Calculated properties

PET-OMAD-S+D3(BJ) (machine-learned potential) gives BiSb3Se3Te3 (Cm) an atomic volume of 27.7 Å3/atom.
MACE-MPA-0 (machine-learned potential) gives TaNb2C3 (Immm, No. 71) an atomic volume of 11.4 Å3/atom.
r2SCAN predicts that MgCd4HgS6 (Cm, No. 8) has an atomic volume of 25.1 Å3/atom.
PBE gives HfZrO4 (I-4m2, No. 119) an atomic volume of 14.4 Å3/atom.
GFN1-xTB (tight binding) gives In4AsP2Sb (I-42m, No. 121) an atomic volume of 28.6 Å3/atom.
PET-MAD-S 1.6 (machine-learned potential) gives Ba2YScSe5 (Cmc2_1, No. 36) an atomic volume of 29.9 Å3/atom.
MACE-MPA-0 (machine-learned potential) predicts that Ba2TiHfO6 (Fm-3m, No. 225) has an atomic volume of 14.0 Å3/atom.
PBEsol gives TaVO5 (P2_1/m, No. 11) an atomic volume of 12.9 Å3/atom. When TaVO5 (Pnma) is measured, the volume is 16.19 Å³/atom (diffraction).